compound & space group & expt. & theory & result \\
\hline
Tl6SI4 & P4/mnc & - & r2SCAN meta-GGA & crystal cohesive energy 2.55 eV/atom \\
Ag₂GeS₃ & Cmc2₁ & volume = 22.06 Å³/atom (diffraction) & r2SCAN meta-GGA & cell volume per atom 22.4 Å³/atom \\